* cubic PtCu [Pm$\bar{3}$m]: HSE density of states within about 0.2 eV of the Fermi level 0.538 states/eV per atom, mean Fermi velocity 5.523 10⁵ m/s
* rhombohedral Ba$_{2}$CdTeO$_{6}$ [R$\bar{3}$], +1.2% (0001) biaxial strain: HSE computed band gap 2.8 eV [lab value: unstrained Ba2CdTeO6 (I4/m): band gap 3.3 eV (powder, diffuse reflectance)]
* tetragonal CaPb$_{2}$SnTe$_{4}$ [P4/mmm]: HSE volume 34 Å³ per atom
* rhombohedral Ba$_{2}$ZnCuAl$_{6}$ [R$\bar{3}$m]: DFT-LDA density of states within about 0.2 eV of the Fermi level 0.517 states/eV per atom